Computed values

With PET-OMAD-S (machine-learned potential), we obtain for monoclinic Sc6Sn2SiTe3 [C2/m] a polycrystalline shear modulus in the Voigt-Reuss-Hill approximation of 36.93 GPa, a Young's modulus (Voigt–Reuss–Hill average) of 93.45 GPa, a highest phonon frequency at q = 0 for the cell used in the calculation of 314.3 1/cm, a ΔE_mix vs. R-3m Sc2SiTe and R-3m Sc2SnTe of 7.200 meV per atom, a Poisson's ratio (Hill) of 0.265 and a polycrystalline longitudinal elastic wave velocity vl of 4.656 km s⁻¹.

With MACE-MPA-0 (machine-learned potential), we obtain for orthorhombic W3Rh5 intermetallic [Amm2] an average volume per atom of 14.6 Å³/atom.

Calculations on orthorhombic ScZrNi2 intermetallic [Amm2] with revTPSS (remark: doubtful: it includes the strain energy of another functional's geometry) yield a heat of formation of -0.43 eV per atom.

Calculations on orthorhombic MoRh intermetallic [Cmmm] with r2SCAN+SOC yield an average volume per atom of 14.5 Å³/atom.

Calculations on In2GaAlSb4 [P3m1] with BEEF-vdW yield a heat of formation of -0.10 eV per atom.

Calculations on tetragonal sodium mercury selenide (Na2HgSe2) [I4/mmm] (+0.8% equibiaxial strain in (001)) with MN15 yield a calculated band gap Eg of 3.23 eV.

Calculations on orthorhombic PtNiCuAl3 intermetallic [Amm2] with GGA-PBEsol (remark: without LO-TO splitting) yield a highest Γ-point phonon frequency of 369 1/cm.

Calculations on hexagonal Zr3PtPd2Al3 intermetallic [P-62m] with r²SCAN yield a resistivity ρ at 300 K of 100.5 μΩ·cm.

Calculations on MgZn5Se6 [Cm] with WC yield a me* of 0.11 mₑ.

Calculations on cubic Pt4Mg3In5 intermetallic [P-43m] with GGA-PBEsol yield a bulk modulus K of 96 GPa.

With GGA-PBEsol, we obtain for hexagonal GaN an average volume per atom of 11.4 Å³/atom. Measurements on it find a volume of 11.52 Å³/atom (diffraction).

With r²SCAN, we obtain for ThCr2Si2-type BaRh2As2 [I4/mmm] a near-Fermi-level density of states (DOS, window half-width ≈ 0.2 eV) of 0.665 states/eV per atom, a Drude ħω_p (rms average over x, y and z) of 4.101 eV, an intraband plasma energy for polarisation parallel to the basal plane of 4.178 eV, a c-axis Drude plasma frequency of 3.943 eV, a bulk resistivity × MFP, directional mean of 14.70 10⁻¹⁶ Ω m² and a product of resistivity and electron mean free path in the ab plane of 13.83 10⁻¹⁶ Ω m².

Calculations on monoclinic YSbV2O8 [P2] with GGA-PBEsol yield a θD from elastic constants of 298.0 K.

With HISS, we obtain for orthorhombic Ag3Sn a near-Fermi-level density of states (DOS, window half-width ≈ 0.2 eV) of 0.203 states/eV per atom.

Calculations on cubic TiTaMnNi intermetallic [F-43m] (+1% equibiaxial strain in (001)) with GGA-PBEsol yield a min. optical phonon freq. at Γ (imag. as negative) of 169.1 1/cm.

Calculations on rhombohedral sodium radium phosphide (Na4RaP2) [R-3m] (uniaxially strained by -2% along [1-100]) with r2SCAN+D3(BJ)+SOC yield a calculated lowest direct bandgap of 1.274 eV.

With GGA-PBEsol, we obtain for hexagonal BaPd3Ga2 intermetallic [P6/mmm] a C33 of 203.4 GPa, a C44 of 43.44 GPa, a Drude ħω_p (rms average over x, y and z) of 4.764 eV, an intraband plasma energy for polarisation parallel to the basal plane of 2.637 eV, a c-axis Drude plasma frequency of 7.361 eV and a bulk resistivity × MFP, directional mean of 19.87 10⁻¹⁶ Ω m².

Calculations on monoclinic CdSnAsSb [Cc] with SevenNet-0 (machine-learned potential) yield a bulk modulus K of 39 GPa.

Calculations on orthorhombic HfZr3Au4Al4 intermetallic [Imm2] with HSE yield a heat of formation of -0.68 eV per atom.

Calculations on rhombohedral Pd2NiIn4 intermetallic [R-3m] with HSE12s+SOC yield a near-Fermi-level density of states (DOS, window half-width ≈ 0.2 eV) of 0.341 states/eV per atom.

With GGA-PBEsol, we obtain for NbAu4 [I4/m] (-0.8% uniaxial strain along [001]) a min. optical phonon freq. at Γ (imag. as negative) of 81.75 1/cm.

With HSE, we obtain for monoclinic nickel germanide (Ni5Ge) [P2/m] (remark: doubtful: the cells may be in different spin or electronic states, so their differences needn't come from the stated change) a near-Fermi-level density of states (DOS, window half-width ≈ 0.4 eV) of 0.278 states/eV per atom.

With AM05, we obtain for monoclinic ordered In0.25Ga0.75Sb [Cm] (remark: doubtful: it includes the strain energy of another functional's geometry) a heat of formation of -0.12 eV per atom.

Calculations on K2PdPt2Te4 [Fmmm] with r²SCAN yield a me* of 0.50 mₑ.

With vdW-DF2, we obtain for trigonal TiZr4S3Se7 [P3m1] a heat of formation of -1.44 eV per atom.

With TPSS, we obtain for monoclinic MoGeO2 [C2/m] (-1% equibiaxial strain in (010)) a calculated band gap Eg of 0.00 eV.

Calculations on Na3Ag2AuC6 [C2/m] with evGW0@r2SCAN yield a calculated band gap Eg of 2.80 eV.

Calculations on In3AlAs2Sb2 [Pmm2] (+3% uniaxial strain along [010]) with GGA-PBEsol yield an elastic strain energy of 5.492 meV per atom and a σ (uniaxial, tension positive) of 1.945 GPa.

With GGA-PBEsol, we obtain for alpha-BeO a total (electronic + ionic) dielectric constant of 7.1. In the lab, it shows a static permittivity of 6.8 (ceramic).

With MACE-MPA-0 (machine-learned potential), we obtain for tetragonal ordered TiCd0.75Hg0.25 [I4/mmm] a polycrystalline shear modulus in the Voigt-Reuss-Hill approximation of 39.69 GPa, a Young's modulus (Voigt–Reuss–Hill average) of 104.5 GPa, a C11 of 138.6 GPa, a C12 of 56.59 GPa, a C13 of 85.59 GPa and a C33 of 125.0 GPa.

Calculations on monoclinic CaYPt2Cd intermetallic [C2] with GGA-PBEsol yield a near-Fermi-level density of states (DOS, window half-width ≈ 0.4 eV) of 0.468 states/eV per atom, a highest phonon frequency at q = 0 for the cell used in the calculation of 231.0 1/cm and a ΔE_mix vs. Immm Ca2Pt2Cd and Immm Y2Pt2Cd of 0.226 meV per atom.

Calculations on tetragonal cesium magnesium iodide (Cs2MgI4) [I4/mmm] with PET-OMAD-S (machine-learned potential) yield an average volume per atom of 44.4 Å³/atom.